Computed values

DFT-r2SCAN predicts that InPd2Hf in P4/mmm (uniaxially strained by +1.5% along [100]) (remark: without LO-TO splitting) has a top zone-centre optical mode of 164 1/cm.
DFT-PBEsol predicts that Ga4AsBi3 in P-43m (remark: without LO-TO splitting) has a top zone-centre optical mode of 211 1/cm.
r²SCAN+D3(BJ) gives C14H16Cu2N8S4 in P-1 (at p = 2 GPa) (remark: without LO-TO splitting) a top zone-centre optical mode of 3593 1/cm.
MACE-MPA-0 (machine-learned potential) predicts that Mg6GeO8 in Fm-3m (remark: without LO-TO splitting) has a top zone-centre optical mode of 573 1/cm.
MACE-MPA-0 (machine-learned potential) predicts that Pd2CoMo in P4/mmm (remark: without LO-TO splitting) has a top zone-centre optical mode of 225 1/cm.
rVV10 gives C14H12F4Br2N2 in P2_1/c (remark: without LO-TO splitting) a top zone-centre optical mode of 3065 1/cm.
rVV10 gives NiPt5Zn4 in P4/mmm (remark: without LO-TO splitting) a top zone-centre optical mode of 219 1/cm.
EAM (force field) predicts that Ni6PdPt2Fe3 in Pmm2 (remark: without LO-TO splitting) has a top zone-centre optical mode of 291 1/cm.
PET-OMat-S (machine-learned potential) gives InAg2Gd2 in P4/mbm (remark: without LO-TO splitting) a top zone-centre optical mode of 159 1/cm.
PET-MAD-S 1.6 (machine-learned potential) predicts that Zr2Pt6B in Fm-3m (remark: without LO-TO splitting) has a top zone-centre optical mode of 513 1/cm.
PET-MAD-S 1.6 (machine-learned potential) predicts that β-magnesium silicide (uniaxially strained by +2.4% along [111]) (remark: without LO-TO splitting) has a top zone-centre optical mode of 286 1/cm. In the lab, unstrained Mg2Si (Fm-3m) shows a highest zone-centre phonon of 266.9 cm⁻¹ (300 K, infrared-active TO mode).
SevenNet-0 (machine-learned potential) predicts that SrBa3Ge2O6 in P-3m1 (remark: without LO-TO splitting) has a top zone-centre optical mode of 639 1/cm.
MACE-MPA-0 (machine-learned potential) gives MnGe3Te4 in R-3m (remark: without LO-TO splitting) a top zone-centre optical mode of 161 1/cm.
PET-MAD-S 1.6 (machine-learned potential) gives In4NPBi2 in P3m1 (remark: without LO-TO splitting) a top zone-centre optical mode of 509 1/cm.
PET-OMat-S+D3(BJ) (machine-learned potential) predicts that AlAgMgSe3 in Cm (remark: without LO-TO splitting) has a top zone-centre optical mode of 392 1/cm.
DFT-HSE06 predicts that Sc5Zn4Al in P4/mmm (remark: without LO-TO splitting) has a top zone-centre optical mode of 282 1/cm.
DFT-PBEsol predicts that AlInBaO4 in I4mm (remark: without LO-TO splitting) has a top zone-centre optical mode of 760 1/cm.
r²SCAN+D3(BJ) predicts that C8H12N4 in P-1 (at 2 GPa) (remark: without LO-TO splitting) has a top zone-centre optical mode of 3193 1/cm.
MACE-MPA-0 (machine-learned potential) predicts that Cr5Mo3 in P4/mmm (remark: without LO-TO splitting) has a top zone-centre optical mode of 294 1/cm.
MACE-MPA-0+D3(BJ) (machine-learned potential) predicts that NbTaY2O8 in P2 (remark: without LO-TO splitting) has a top zone-centre optical mode of 776 1/cm.
DFT-r2SCAN predicts that Y2CrNiGe4 in Amm2 (remark: not the ground state; without LO-TO splitting) has a top zone-centre optical mode of 298 1/cm.
DFT-PBEsol predicts that Cu3IrZn8 in Pm-3m (remark: without LO-TO splitting) has a top zone-centre optical mode of 222 1/cm.
DFT (LDA) predicts that Zn3Sn in Pm-3m (remark: without LO-TO splitting) has a top zone-centre optical mode of 187 1/cm.
DFT-PBEsol gives monteponite (cadmium oxide) (+2.25% uniaxial deformation along [001], cell otherwise fixed) (remark: without LO-TO splitting) a top zone-centre optical mode of 261 1/cm. Experimentally, unstrained CdO (rocksalt, Fm-3m) has a highest zone-centre phonon of 262 cm⁻¹ (infrared measurements).